We ran r2SCAN meta-GGA on Cs2RbNi3H9 (R-3m) and found that its volume per atom is 13.0 Å³/atom.
We ran PET-OMat-S (machine-learned potential) on ZnCd2HgS4 (P-42m) and found that its volume per atom is 24.7 Å³/atom.
When LaPd₄Ag₂ (I4/mmm, No. 139) is calculated with DFT (PBEsol), the volume per atom is 17.7 Å³/atom.
When Sc₂ZrS₄ (Cmmm, No. 65) is calculated with MACE-MPA-0 (machine-learned potential), the volume per atom is 19.8 Å³/atom.
We ran HSE06 hybrid DFT on InGaAsBi (P-4m2) and found that its volume per atom is 30.1 Å³/atom.
We ran DFT (PBEsol) on CaMgSF₂ (P4mm, No. 99) and found that its volume per atom is 16.0 Å³/atom.
When ordered Mg₀.₂₅Zn₀.₇₅Te₀.₂₅Se₀.₇₅ (Pm, No. 6) is calculated with DFT (PBEsol), the volume per atom is 24.7 Å³/atom.
When ordered In₀.₄Al₀.₆As₀.₄Sb₀.₆ (Imm2, No. 44) is calculated with HSE06 hybrid DFT, the volume per atom is 28.8 Å³/atom.
When Pt₂GeO₆ (C2/m, No. 12) is calculated with r2SCAN+rVV10, the volume per atom is 11.4 Å³/atom.
When Sr2RhAuN (P4/mmm) is calculated with r2SCAN+SOC, the volume per atom is 21.9 Å³/atom.
We ran r2SCAN meta-GGA on ordered CuInS₀.₅Se₁.₅ (C2, No. 5) and found that its volume per atom is 23.7 Å³/atom.
When AgPt₇Ge₂ (Cm, No. 8) is calculated with HSE06 hybrid DFT, the volume per atom is 16.2 Å³/atom.
When EuAg5 (F-43m) is calculated with r2SCAN meta-GGA, the volume per atom is 20.3 Å³/atom. As measured, EuAg5 (P6/mmm) has a volume of 21.17 Å³/atom (diffraction).
We ran DFT (PBEsol) on L12 Ni₃Co and found that its volume per atom is 10.4 Å³/atom.
When Cu₂HgSnSTe₃ (Cm, No. 8) (pressure: 4.5 GPa) is calculated with SG4, the volume per atom is 25.1 Å³/atom.
We ran optB88-vdW on GaBiIn₂S₆ (Cm, No. 8) and found that its volume per atom is 24.8 Å³/atom.